Calculated properties

Calculations on GdScO₃(1 0 0) (space group No. 62) (11.5 Å film) with GGA-PBE yield a mean distance to the nearest neighbour of 2.102 Å, a distance between the film's outermost nuclei of 10.31 Å and a shortest distance between two atoms of 1.986 Å.
Calculations on a neutral Se-on-Mo antisite (site 4 of 4) in Mo4SSe7 (space group P3m1) (36-atom cell) with rev-vdW-DF2 (remark: doubtful) yield a net spin moment of the cell of 0.364 μB and a largest spin moment on one atom of 0.124 μB.
Calculations on a two-dimensional crystal of ordered Sb₂S₁.₅Se₁.₅ (space group No. 10) (1 layer) with PBE+D3(BJ) yield an electron affinity of 4.9 eV.
With DFT-LDA, we obtain for the (001) surface of PdNi (space group C2/m) (4.3 Å film) a density of states within about 0.2 eV of the Fermi level of 1.716 states/eV per atom, a spin polarisation near the Fermi level of -70.40 % and a largest spin moment on one atom of 0.800 μB.
With PBE+D3(BJ), we obtain for Cl_{Se} (site 1 of 5) in ordered WS₀.₇₅Se₁.₂₅ (space group No. 156) (6.67% Cl) a lattice constant a of 3.218 Å, a lattice constant c of 25.13 Å, a mean distance from the doped site to its 3 nearest neighbours of 2.495 Å and a change in volume per atom of -0.677 %.
With PET-MAD-S 1.6 (machine-learned potential), we obtain for CdZn4S4Se (space group R3m) a lowest optical phonon at the zone centre (negative if imaginary) of 34.93 cm⁻¹.
Calculations on C_{P} (next to 3 Al and 1 In) in In₄AlP₃As₂ (space group No. 160) (16.7% C) with r²SCAN+D3(BJ) yield a theoretical gap between filled and empty levels of 0.000 eV.
Experiment gives BiAlO3 (R3c) a = 5.375, c = 13.393 Å (trigonal) and a density of 8.201 g/cm³ (perovskite, from unit-cell volume). Calculations on rhombohedral BiAlO3 (space group R3c) with GGA-PBEsol yield a lattice constant a of 5.363 Å, a lattice constant c of 13.26 Å, a density of 8.565 g/cm³, a mean distance to the nearest neighbour of 1.972 Å and a shortest distance between two atoms of 1.881 Å.
Calculations on AlCu (space group P4/mmm) with PBE+D3 yield a density of states within about 0.4 eV of the Fermi level of 0.307 states/eV per atom.
With MACE-MPA-0+D3(BJ) (machine-learned potential), we obtain for a two-dimensional crystal of Bi₂Sb₂S₃Te₃ (space group No. 12) (1 layer) a formation energy of -0.2 eV/atom.
Experimentally, LaSn3 (Pm-3m) has a bulk modulus of 51.5 GPa (295 K, from elastic constants of the neutron phonon dispersion). Calculations on L12 LaSn₃ (space group No. 221) with GGA-PBE yield a bulk modulus of 54 GPa.
With PBE+D3(BJ), we obtain for a two-dimensional crystal of ordered HfS₀.₅Se₁.₅ (space group No. 164) (2 layers) an electron affinity of 5.1 eV.
Experiment gives bulk CaMgSi (Pnma) a band gap of 0.26 eV (photoemission). Calculations on CaMgSi(0 1 0) (space group No. 62) (8.8 Å film) with HSE yield a theoretical smallest direct gap of 0.736 eV.
Calculations on S substituting for P in B2PN (space group P-4m2) (25% S) with GGA-PBEsol yield a theoretical widest gap near the Fermi level of 0.312 eV and a theoretical gap between filled and empty levels of 0.000 eV.
With LAK, we obtain for Pb₃Se₂Te(1 0 0) (space group No. 71) (8.9 Å film) an ionization potential of 4.7 eV.
Calculations on a neutral N vacancy (site 2 of 2) in TaNbN (space group Cm) (27-atom cell) with GGA-PBE yield a mean outward shift of the defect site's first shell of neighbours of 0.010 Å and a largest shift of a host atom of 0.032 Å.